First-principles data

According to DFT (r2SCAN), EuRh₂B₂N in No. 139 has a bulk modulus of 199 GPa.
According to r2SCAN+rVV10, Ni₂Se in No. 63 has a bulk modulus of 51 GPa.
At the r2SCAN+rVV10 level, MnFeCo6 in Amm2 shows a bulk modulus of 197 GPa.
According to DFT (r2SCAN), Sr₂ZnO₃ in No. 15 has a bulk modulus of 91 GPa.
At the r2SCAN+U level, FeO in No. 15 shows a bulk modulus of 162 GPa. As measured, FeO (wüstite, Fm-3m) has a bulk modulus of 153 GPa (298 K, isothermal, K' fixed at 4).
According to DFT (r2SCAN), Fe₃AlSi₂ in No. 123 has a bulk modulus of 247 GPa.
According to r2SCAN+rVV10, Na₂ZnBr₄ in No. 62 has a bulk modulus of 18 GPa.
According to DFT (r2SCAN), Ni₃Si in No. 82 has a bulk modulus of 212 GPa.
According to DFT (r2SCAN), SrCaRu2O6 in Pmc21 has a bulk modulus of 191 GPa.
According to DFT (r2SCAN), ZrRu₃B in No. 221 has a bulk modulus of 252 GPa.
According to DFT (r2SCAN), CuMnVO₄ in No. 63 has a bulk modulus of 123 GPa.
At the r2SCAN+U level, Ca₈La₈Mn₇Fe₈GeO₄₈ in No. 1 shows a bulk modulus of 186 GPa.
At the r2SCAN+rVV10 level, Sr₂RhCu in No. 160 shows a bulk modulus of 29 GPa.
At the DFT (r2SCAN) level, CaFe₃₁ in No. 225 shows a bulk modulus of 157 GPa.
According to r2SCAN+rVV10, Ta₄Fe₄Si₇ in No. 139 has a bulk modulus of 211 GPa.
According to DFT (r2SCAN), Fe₄CoSiB₂ in No. 140 has a bulk modulus of 208 GPa.
According to DFT (r2SCAN), Zr₆FeGa₂ in No. 189 has a bulk modulus of 104 GPa.
According to r2SCAN+rVV10, Ge₃TeS₂ in No. 12 has a bulk modulus of 29 GPa.
According to r2SCAN+rVV10, Ca₃MgO in No. 221 has a bulk modulus of 45 GPa.
At the r2SCAN+rVV10 level, KOs₂O₆ in No. 98 shows a bulk modulus of 127 GPa. In experiments on KOs2O6 (Fd-3m), the bulk modulus is 154 GPa (295 K, synchrotron powder XRD in a diamond anvil cell to 32.5 GPa).
At the DFT (r2SCAN) level, La₃ZnSi₃ in No. 44 shows a bulk modulus of 72 GPa.
According to DFT (r2SCAN), Tm₃As₂S in No. 71 has a bulk modulus of 93 GPa.
According to DFT (r2SCAN), Ca3Pd2Zn2P4 in P-3m1 has a bulk modulus of 83 GPa.
At the DFT (r2SCAN) level, TiNb₅C₆ in No. 12 shows a bulk modulus of 304 GPa.